First-principles data

| formula | symmetry | system | theory | remark | result | expt. |
|---|---|---|---|---|---|---|
| Zn4TeSSe2 | Cm | +2.4% uniaxial strain along [010] | HSE06@PBE | - | computed bandgap 1.87 eV | - |
| TiGeO$_{4}$ | No. 141 | in the unit cell of ZrGeO$_{4}$ | r²SCAN | - | directionally averaged hole effective mass (harmonic mean) 2.498 mₑ | - |
| CoAg$_{4}$Cu$_{5}$ | No. 156 | - | SOGGA | - | ΔH$_{f}$ 0.17 eV per atom | - |
| LaLuAl$_{2}$O$_{6}$ | No. 155 | - | r2SCAN0 | - | computed bandgap 7.83 eV | - |
| C$_{2}$H$_{7}$N$_{3}$S$_{2}$ | No. 2 | - | rVV10 | - | ΔH$_{f}$ -0.04 eV per atom | - |
| Ge$_{3}$Bi$_{2}$Te$_{6}$ | No. 160 | uniaxial strain ε = +0.75% along [11$\bar{2}$0] | r2SCAN+rVV10 | - | average strain perpendicular to the loading direction -0.251 % | - |
| C49 zirconium disilicide | - | pressurized to 5 GPa | GGA-PBEsol | - | DOS within ~0.2 eV of E$_{F}$ 0.206 states/eV per atom | - |
| ScBiO$_{3}$ | No. 12 | - | WC | - | ΔH$_{f}$ -2.55 eV per atom | - |
| TiZrN$_{2}$ | No. 187 | - | HSE | - | computed bandgap 0.00 eV | - |
| C$_{10}$H$_{10}$Br$_{6}$IN$_{2}$P | No. 12 | pressurized to 3 GPa | DD-r2SCANH | - | computed smallest direct gap 2.289 eV | - |
| hexagonal cadmium sulfide | - | uniaxial strain ε = +1% along [1$\bar{1}$00] | DD-r2SCANH | - | computed smallest direct gap 2.520 eV | unstrained CdS (wurtzite, P63mc): band gap 2.42 eV (at Γ) |
| Mo$_{2}$CrRuN$_{4}$ | No. 156 | P3m1 ordering, 4% unlike pairs | HSE12s | - | DOS within ~0.4 eV of E$_{F}$ 0.397 states/eV per atom | - |
| CdI2-type zirconium ditelluride | - | uniaxial strain ε = -2% along [11$\bar{2}$0] | rev-vdW-DF2 | - | mean atomic volume 29.5 A^3/atom | - |
| YSc$_{2}$Pb$_{4}$ | No. 71 | - | GGA-PBEsol | - | mean atomic volume 26.9 A^3/atom | - |
| Fe$_{7}$Co | No. 166 | - | GGA-PBEsol | - | wavenumber of the lowest-lying optical phonon at the Brillouin zone centre (negative if imaginary) 171.2 cm⁻¹ | - |
| Cd$_{3}$HgTe$_{4}$ | No. 42 | uniaxial strain ε = +1.5% along [110] | HSE | - | unit-cell edge length a 9.280 Å; lattice constant b 9.413 Å; cell length c 13.01 Å; crystallographic density D$_{x}$ 6.126 g/cc; nearest-neighbor distance averaged over all atoms 2.843 Å; shortest Cd–X distance (X in the first shell) 2.843 Å | - |
| MnRh$_{3}$O$_{8}$ | No. 166 | - | HSE | - | computed bandgap 0.00 eV | - |
| CCl$_{2}$F$_{3}$I | No. 64 | +2.4% uniaxial deformation along [001], cell otherwise fixed | HLE16 | - | computed smallest direct gap 2.263 eV | - |
| CsGeBiI$_{6}$ | No. 149 | - | PET-OMAD-S (machine-learned potential) | - | mean atomic volume 49.0 A^3/atom | - |
| ZnGd$_{3}$O | No. 166 | in the unit cell of MgGd$_{3}$O | SevenNet-0 (machine-learned potential) | - | Voigt–Reuss–Hill shear modulus 24.45 GPa; Young's modulus (Voigt–Reuss–Hill average) 61.25 GPa; C11 72.46 GPa; C12 23.76 GPa; C13 27.73 GPa; C33 68.26 GPa | - |
| AgPtB | P-3m1 | -2% uniaxial strain along [11-20] | r²SCAN | - | ΔE vs. the undeformed cell -1.491 meV atom⁻¹; uniaxial tensile stress (negative in compression) -1.016 GPa | - |
| CO2 | P42/mnm | at 1 GPa | HSE06+D3 | - | mean atomic volume 13.7 A^3/atom | CO2 (Pa-3) at ambient pressure: volume 14.82 Å³/atom (150 K, diffraction) |
| TiTaFeNi | No. 216 | - | LDA | - | DOS within ~0.2 eV of E$_{F}$ 1.081 states/eV per atom; average Fermi velocity 3.081 10⁵ m/s; largest atomic spin magnetic moment 0.000 μ_B | - |
| zinc metaborate | No. 87 | - | GGA-PBEsol | - | C13 1.82 GPa; C33 413.1 GPa; C44 26.65 GPa; Voigt-Reuss-Hill Poisson ratio ν$_{VRH}$ 0.175; aggregate compressional wave velocity V$_{P}$ 5.809 km s⁻¹; isotropic aggregate V$_{S}$ 3.644 km s⁻¹ | - |
| Mg$_{2}$In$_{2}$O$_{5}$ | No. 194 | - | r²SCAN | - | unit-cell edge length a 3.447 Å; cell length c 22.65 Å; crystallographic density D$_{x}$ 5.103 g/cc; nearest-neighbor distance averaged over all atoms 2.018 Å | - |
| hafnium pentatelluride | No. 63 | +3% uniaxial deformation along [001], cell otherwise fixed | r2SCAN+D3(BJ) | - | nearest-neighbor distance averaged over all atoms 2.887 Å; shortest Te–X distance (X in the first shell) 2.752 Å; maximum first-shell Te–neighbour separation r$_{max}$ 3.702 Å | - |
| SrPbGe$_{2}$O$_{6}$ | No. 225 | uniaxial strain ε = -0.75% along [111] | SevenNet-0 (machine-learned potential) | - | mean atomic volume 11.6 A^3/atom | - |
| Zr$_{2}$BP | No. 63 | - | PET-OMat-S (machine-learned potential) | - | mean atomic volume 16.4 A^3/atom | - |
| CrCo$_{4}$Ga$_{3}$ | No. 123 | - | GGA-PBEsol | - | mean atomic volume 11.4 A^3/atom | - |
| MnCo$_{2}$Pt$_{8}$ | No. 12 | - | MACE-MPA-0 (machine-learned potential) | - | compression modulus 237 GPa | - |
| HfTiVTe$_{6}$ | No. 156 | - | LDA | - | computed bandgap 0.00 eV | - |
| post-perovskite magnesium metagermanate | - | +1% equibiaxial strain in (001) | optB88-vdW | doubtful | directionally averaged hole effective mass (harmonic mean) 1.701 mₑ | - |